DFT results

With r2SCAN+D3(BJ), we obtain for Pb2 S3 Se3 Zr1 [P3m1] a V/N of 25.5 Å³/atom.

With GGA-PBEsol, we obtain for Co1 Cu3 [R-3m] an electronic DOS in a window of about ±0.2 eV centered on the Fermi energy of 0.774 states/eV per atom, a ⟨v<sub>F</sub>⟩ of 3.404 10⁵ m/s, a DOS spin polarization near E<sub>F</sub> of -53.54 %, a single-crystal elastic constant C11 of 304.6 GPa, a single-crystal elastic constant C12 of 136.8 GPa and a single-crystal elastic constant C13 of 90.25 GPa.

Calculations on As1 Na3 Sb2 Sr3 [P-62m] (at 6 gigapascals) with r2SCAN meta-GGA yield a relative change in volume ΔV/V<sub>0</sub> of -12.79 %.

Calculations on Ag1 Cs1 F6 Pt1 [P312] with HSE06 hybrid DFT yield a calculated lowest direct band-gap energy E<sub>dir</sub> of 4.261 eV.

With PET-OMat-S (machine-learned potential), we obtain for V2 W1 [I4/mmm] (remark: without LO-TO splitting) a highest phonon wavenumber at q = 0 (without LO–TO splitting) of 265 cm⁻¹.

Calculations on HgCd3STe3 [P3m1] with Stillinger-Weber (force field) yield a bulk modulus of 47 GPa.

Calculations on ScO2 [P-1] with r2SCAN meta-GGA yield a min. optical phonon freq. at Γ (imag. as negative) of 98.16 cm⁻¹.

With rVV10, we obtain for As1 S1 Sb1 Se2 [C2/m] a formation enthalpy of -0.22 eV atom⁻¹.

With HSE06 hybrid DFT, we obtain for Au1 Sb1 Sr2 [Amm2] (remark: doubtful: it includes the strain energy of another functional's geometry) a formation enthalpy of -0.94 eV atom⁻¹.

With GGA-PBEsol, we obtain for K2 Sn1 Te4 Zn2 [C2/m] a bulk modulus of 23 GPa.

Calculations on Al5 As6 In1 [C222] with DFT-LDA (remark: doubtful: it includes the strain energy of another functional's geometry) yield a formation enthalpy of -0.42 eV atom⁻¹.

Calculations on Cd1 Pb2 Se4 Sn1 [P2/m] with r2SCAN meta-GGA (remark: without LO-TO splitting) yield a highest phonon wavenumber at q = 0 (without LO–TO splitting) of 150 cm⁻¹.

Calculations on Ag1 Bi1 F4 [P4/mmm] with GGA-PBEsol yield a bulk modulus of 80 GPa.

Calculations on ScNbO4 [C2/m] with r2SCAN+D3(BJ)-ATM yield a calculated lowest direct band-gap energy E<sub>dir</sub> of 4.209 eV. In the lab, ScNbO4 (P2/c) shows an optical gap of 4.8 eV (from a fit with excitons, not a Tauc plot, at room temperature, by diffuse reflectance, on a powder).

Calculations on Al7 As2 P2 Sb3 [I-4m2] with LC-ωPBE+SOC yield a calculated VBM–CBM gap of 5.50 eV.

With GGA-PBEsol, we obtain for Br4 Hf1 I2 Rb2 [C2/m] (-1.2% uniaxial deformation along [010]) a static ε<sub>r</sub> of 8.1.

Calculations on δ′-niobium(III) nitride (+0.8% uniaxial deformation along [0001]) with GGA-PBEsol yield an ab-plane ρ × λ of 25.11 10⁻¹⁶ Ω m², a (ρλ)_c of 17.25 10⁻¹⁶ Ω m², an elastic strain energy of 1.191 meV/atom and a uniaxial normal stress (compression negative) of 4.566 GPa.

With PET-OMat-S (machine-learned potential), we obtain for ZrPtCoZn [I-4m2] a min. optical phonon freq. at Γ (imag. as negative) of 129.8 cm⁻¹.

Calculations on Cd1 Hg1 S2 [P-4m2] (at 8 gigapascals) with DFT-LDA yield a V/N of 22.2 Å³/atom.

Calculations on Cd4 O5 Sr1 [I4/m] with PET-MAD-S 1.6 (machine-learned potential) yield a bulk modulus of 125 GPa.

Calculations on Cd5 S3 Se2 [R3m] with r2SCAN meta-GGA yield a formation enthalpy of -0.79 eV atom⁻¹.

With GGA-PBEsol, we obtain for Al1 In3 N4 [P-43m] (with the lattice vectors of ScIn<sub>3</sub>N<sub>4</sub>) (remark: without LO-TO splitting) a highest phonon wavenumber at q = 0 (without LO–TO splitting) of 568 cm⁻¹.

With HISS, we obtain for Al1 Cu1 Hf1 Rh1 [F-43m] a bulk modulus of 174 GPa.

With r2SCAN meta-GGA, we obtain for K4 Pt2 S3 Se1 [C2] a max. Γ phonon freq. (computed cell) of 335.3 cm⁻¹ and an enthalpy of mixing ΔH<sub>mix</sub> from the Immm end members K<sub>2</sub>PtSe<sub>2</sub> and K<sub>2</sub>PtS<sub>2</sub> of 4.698 meV/atom.